DFT results

[DFT (r2SCAN)] rock-salt NaBr (Fm-3m), at 6 GPa: directionally averaged hole effective mass (harmonic mean) = 0.864 m₀, melting temperature T_m = 1717 K; vs lab value: NaBr (Fm-3m) at ambient pressure: melting point = 1028 K
[DFT (PBEsol)] Ca1 Cl6 Pb1 Sn1 (P312), (0001)-plane biaxial strain: +2.4%: directionally averaged hole effective mass (harmonic mean) = 0.814 m₀, E_strained − E_unstrained = 2.827 meV/atom, average of the two in-plane principal stresses (tension taken as positive) = 0.706 GPa
[DFT (LDA)] CuPt-type InGaP₂, +3% (0001) biaxial strain, out-of-plane dimension fixed: directionally averaged hole effective mass (harmonic mean) = 0.279 m₀, E_strained − E_unstrained = 21.49 meV/atom, average of the two in-plane principal stresses (tension taken as positive) = 4.984 GPa
[rev-vdW-DF2] SnPb3O4 (I4mm), -2.4% biaxial strain in the (001) plane: directionally averaged hole effective mass (harmonic mean) = 1.514 m₀, E_strained − E_unstrained = 9.350 meV/atom, average of the two in-plane principal stresses (tension taken as positive) = -3.129 GPa
[DFT (PBE)] LiI (P63/mmc) (remark: doubtful): directionally averaged hole effective mass (harmonic mean) = 0.888 m₀
[RPBE] Sc2GaAlO6 (P-6m2), at 8 GPa: directionally averaged hole effective mass (harmonic mean) = 1.109 m₀
[DFT (PBEsol)] Ge1 O8 Sn2 Zn2 (C2/m), keeping the Cd₂Sn₂GeO₈ lattice (remark: doubtful): directionally averaged hole effective mass (harmonic mean) = 4.488 m₀
[DFT (PBEsol)] O2 S1 Se1 Sr2 (Cc): directionally averaged hole effective mass (harmonic mean) = 1.351 m₀
[DFT (PBE)] Ge1 Mg2 N4 Sn1 (Pc): directionally averaged hole effective mass (harmonic mean) = 0.941 m₀
[DFT (PBEsol)] Hf1 S8 Zr3 (I4̄2m), at 1.5 GPa: directionally averaged hole effective mass (harmonic mean) = 0.389 m₀
[DFT (PBEsol)] F2 O5 Pb3 Sc2 (I4/mmm) (remark: doubtful): directionally averaged hole effective mass (harmonic mean) = 0.815 m₀
[DFT (PBE)] Hf1 O10 Zr4 (R3̄m), at 6 GPa: directionally averaged hole effective mass (harmonic mean) = 0.716 m₀
[DFT (PBE)] Bi1 Cu1 Se3 Sr1 (Cmcm), keeping the SrBiCuS₃ lattice: directionally averaged hole effective mass (harmonic mean) = 0.326 m₀
[DFT (LDA)] Al1 Ga1 In2 P4 (P4̄m2), (001)-plane biaxial strain: +1%: directionally averaged hole effective mass (harmonic mean) = 0.193 m₀
[DFT (r2SCAN)] La1 Na1 O6 Zr2 (Amm2): directionally averaged hole effective mass (harmonic mean) = 1.476 m₀
[DFT (LDA)] Cd3ZnS4 (P3m1): directionally averaged hole effective mass (harmonic mean) = 0.334 m₀